Calculated properties

Compound; Symmetry; System; observed; Method; Remark; Result
FeRhNi4; Amm2; -; -; PBEsol+DMFT; -; "highest long-lived on-site d-electron moment in the paramagnetic (PM) phase 2.621 μB; largest instantaneous d-shell magnetic moment 2.831 μB"
ordered CuZnS0.5Se1.5; Cmmm; -; -; PBEsol+DMFT; -; "highest long-lived on-site d-electron moment in the paramagnetic (PM) phase 0.020 μB; largest instantaneous d-shell magnetic moment 0.452 μB; quasiparticle mass renormalization 1.011"
CoFeBi2O8; Cmmm; at 3 GPa; -; r2SCAN meta-GGA; -; "DOS within ~0.4 eV of E_F 0.202 states/eV per atom; spin polarisation of the electronic states near the Fermi level -11.06 %; maximum local spin moment 2.198 μB"
sulphur (S); P3221; +1.5% biaxial strain in the (11-20) plane; unstrained S (Fddd): volume = 25.76 Å³/atom (298 K, diffraction); rev-vdW-DF2; doubtful: it relaxed to a cell whose proportions differ from the given one's by over 8%; atomic volume 24.2 Å3/atom
LiH3O2; C2/m; +1.5% biaxial strain in the (001) plane, other dimensions held; -; DFT-LDA; -; electron effective mass 0.53 m0
NaBi2TaO6; R3; R3 order with 29% unlike pairs; -; HSEsol; doubtful: it includes the strain energy of another functional's geometry; energy per atom referenced to the R3-ordered phase with 100% unlike pairs 44.73 meV atom⁻¹
BaNiPb3; I4mm; -; -; PBEsol+DMFT; -; "highest long-lived on-site d-electron moment in the paramagnetic (PM) phase 0.040 μB; largest instantaneous d-shell magnetic moment 0.949 μB; quasiparticle mass renormalization 1.125"
SnGe4Pb; P3m1; -; -; DFT (PBEsol); -; atomic volume 27.6 Å3/atom
UBi2O6; P-3m1; +1.5% biaxial strain in the (0001) plane, other dimensions held; -; PBEsol+SOC; -; calculated E_gap 1.47 eV
InAlAs2; P3m1; -; -; SevenNet-0 (machine-learned potential); -; atomic volume 26.5 Å3/atom
ordered GaAlTe2.5Se0.5; P1; -; -; DFT (PBEsol); -; hole effective mass m_h* harmonically averaged over directions 0.281 m0
ruthenium(VIII) oxide (RuO4); C2/c; +2% biaxial strain in the (001) plane, other dimensions held; -; HSE06+D3; -; electron effective mass 2.43 m0
LaCuO3; Ama2; -; -; DFT (PBEsol); -; hole effective mass m_h* harmonically averaged over directions 2.990 m0
tantalum ditelluride (TaTe2); R-3m; -; -; RPA@r2SCAN; doubtful: it includes the strain energy of another functional's geometry; formation enthalpy -0.38 eV/atom
MnCo3Ni2; Amm2; -; -; HISS; -; "DOS within ~0.2 eV of E_F 0.255 states/eV per atom; spin polarisation of the electronic states near the Fermi level -32.80 %; maximum local spin moment 3.771 μB"
Mn2CuSnS4; I-42m; on the lattice of Mn2AgSnS4; -; vdW-DF-C09; -; net magnetic moment μ 0.00 μB per atom